First-principles data

Within optPBE-vdW, triclinic C12H4I4O2S4 in P-1 is found to have a volume of 17.7 Å³ per atom. Experiment gives it a volume of 17.76 Å³/atom (300 K, diffraction).
tetragonal TiNi4Ga3 in I4/mmm was studied in MACE-MPA-0 (machine-learned potential), where its heat of formation equals -0.44 eV/atom.